Simulation summary

Compound; Symmetry; Method; Volume [Å³ per atom]; experiment
GaTeCl; Pnnm; r2SCAN+D4; 29.0; volume 28.80 Å³/atom (diffraction)